r2SCAN-L predicts that rhombohedral ZrTiPd2Si2 in R3m, #160 has an E_onset (α = 10 μm⁻¹) of 1.510 eV, a reflectance at 589 nm of 58.84 %, a 589 nm refractive index of 5.225, an extinction coefficient at 589 nm of 3.468, a 193 nm refractive index of 1.287 and an extinction coefficient at 193 nm of 2.649.
SevenNet-l3i5 (machine-learned potential) predicts that tetragonal CuAlOTe in P4/nmm, #129 (remark: doubtful: the cell is unstable against strain in DFT) has a c11 of 149.6 GPa, a c12 of 92.83 GPa, a c13 of 38.51 GPa, a c33 of 160.6 GPa and a c44 of -142.6 GPa.
DFT (PBEsol) predicts that Ce2CuRuSi2 in P-4m2 (-1.5% biaxial strain in the (001) plane) has an atomic volume of 18 A^3/atom.
rVV10+U gives LaMnSbO6 in P312 a bulk modulus B of 134 GPa.
DFT (LDA) gives tetragonal Co3Pd5 in P4/mmm, #123 (under biaxial strain of -1.5% in the (001) plane) an energy difference ΔE with respect to the unstrained lattice of 5.095 meV per atom and a direction-averaged in-plane stress σip (positive for tension) of -4.614 GPa.
WC gives orthorhombic MnB4 in Immm, #71 (collinear up-up-down state) a net magnetization of 0.0 μ_B/atom.
hybrid DFT (HSE06) gives monoclinic Mg2GaAl2 in P2/m, #10 (remark: without LO-TO splitting) a highest optical phonon frequency at Γ of 354 cm-1.
DFT (PBEsol) predicts that monoclinic AuAg2Sb4 in C2/m, #12 has a bulk modulus B of 76 GPa.
DFT (r2SCAN) predicts that HfScIr2 in Fm-3m has a density of electronic states g(E) within roughly 0.4 eV on either side of the Fermi level of 0.677 states/eV per atom.
PET-OMat-S (machine-learned potential) gives monoclinic Zr8MnNi in C2/m, #12 (ε_[010] = -0.75%, uniaxial) an atomic volume of 20 A^3/atom.
r2SCAN-L predicts that CdGa2PbAs4 in I-42m has an atomic volume of 26 A^3/atom.
DFT (r2SCAN) gives cubic Y2SbTe in Fd-3m, #227 an atomic volume of 30 A^3/atom.
DFT (PBEsol) predicts that TiRhCoPb in F-43m (remark: not the ground state) has a Debye temperature from elastic wave velocities of 189.1 K.
DFT (r2SCAN) gives MgMoS4 in P2/c an average first-shell bond length around the S site of 2.425 Å.
rev-vdW-DF2 gives trigonal SrScIr2Ga2 in P-3m1, #164 a density of electronic states g(E) within roughly 0.2 eV on either side of the Fermi level of 0.336 states/eV per atom.
r2SCAN+D3(BJ) predicts that Au2GeSe3 in Cmc21 has an a of 11.77 Å, a lattice constant b of 8.233 Å, a c-axis lattice parameter of 6.353 Å, a D_calc of 7.592 g cm⁻³, an average distance from each atom to its closest neighbor of 2.390 Å and a minimum first-shell coordination distance d_min of Au of 2.434 Å.
rVV10 predicts that monoclinic C6H9N3S2 in P21, #4 (remark: without LO-TO splitting) has a highest optical phonon frequency at Γ of 3178 cm-1.
DFT (PBEsol) predicts that cubic MnIrCoPb in F-43m, #216 (cell parameters taken from MnIrCoGe) has a c12 of 372.2 GPa, a c44 of 150.2 GPa, a largest atomic spin magnetic moment of 3.293 Bohr magnetons, a ν (Hill average) of 0.403, a polycrystalline P-wave velocity of 5.470 km/s and a polycrystalline transverse sound velocity of 2.201 km/s.
hybrid DFT (HSE06) gives BaCo2Si in P63/mmc (-3.6% biaxial strain in the (0001) plane) a net magnetization of 0.8 μ_B/atom.
hybrid DFT (HSE06) predicts that monoclinic Ga2As2Se3Te3 in P2/m, #10 (+1% [010] uniaxial strain, lateral dimensions fixed) has a calculated energy gap of 0.0 eV.
hybrid DFT (HSE06) predicts that hexagonal MgMoF6 in P63/mmc, #194 has a largest atomic spin magnetic moment of 1.723 Bohr magnetons.
AM05 gives R-Nb2O5 in C2/m, #12 a mh* (harmonic average over directions) of 1.970 m_e.
MACE-MPA-0+D3(BJ) (machine-learned potential) gives ilmenite-type ZnSiO3 in R-3, #148 (ε_[0001] = +3.6%, uniaxial) an atomic volume of 9 A^3/atom. Experiment gives unstrained ZnSiO3 (C2/c) a volume of 11.05 Å³/atom (diffraction).
DFT (r2SCAN) predicts that cubic Cs2CrBr6 in Fm-3m, #225 (ε_[110] = +1%, uniaxial) has a density of electronic states g(E) within roughly 0.2 eV on either side of the Fermi level of 1.611 states/eV per atom, a degree of spin polarisation around EF of 49.93 %, a largest atomic spin magnetic moment of 2.901 Bohr magnetons, an energy difference ΔE with respect to the unstrained lattice of 0.043 meV per atom and a σ_uniaxial (tensile > 0) of 0.093 GPa.
DFT (r2SCAN) gives monoclinic Rb2LaYO4 in P2/m, #10 an E_onset (α = 10 μm⁻¹) of 4.713 eV, a reflectance at 589 nm of 10.21 %, a 589 nm refractive index of 1.939, an extinction coefficient at 589 nm of 0.000, a 193 nm refractive index of 2.320 and an extinction coefficient at 193 nm of 0.656.
PET-OMat-S (machine-learned potential) predicts that orthorhombic La2Pt2SiGe3 in Amm2, #38 (ε_[001] = +1.5%, uniaxial) has an energy difference ΔE with respect to the unstrained lattice of 1.100 meV per atom and a σ_uniaxial (tensile > 0) of 1.081 GPa.
hybrid DFT (HSE06) gives CaCd in Fd-3m a density of electronic states g(E) within roughly 0.2 eV on either side of the Fermi level of 0.139 states/eV per atom.
DFT (PBEsol) predicts that monoclinic SrPtAl2 in P21/m, #11 (cell parameters taken from SrFeAl2) has a bulk modulus B of 77 GPa.
GAM predicts that orthorhombic Ba2CuO3 in Immm, #71 has a reflectance at 589 nm of 11.13 %, a 589 nm refractive index of 1.987, an extinction coefficient at 589 nm of 0.148, a 193 nm refractive index of 2.170 and an extinction coefficient at 193 nm of 0.752.
DFT (r2SCAN) predicts that trigonal Pb2CdHgSe4 in P3m1, #156 (remark: doubtful) has a mh* (harmonic average over directions) of 0.680 m_e.
rigid-ion Morse (force field) predicts that monoclinic Ca2Zr3O8 in C2/m, #12 (remark: without LO-TO splitting) has a highest optical phonon frequency at Γ of 782 cm-1.
DFT (r2SCAN) predicts that rhombohedral Sn3Ge12Si in R3m, #160 (under biaxial strain of +1.6% in the (0001) plane) has an atomic volume of 26 A^3/atom.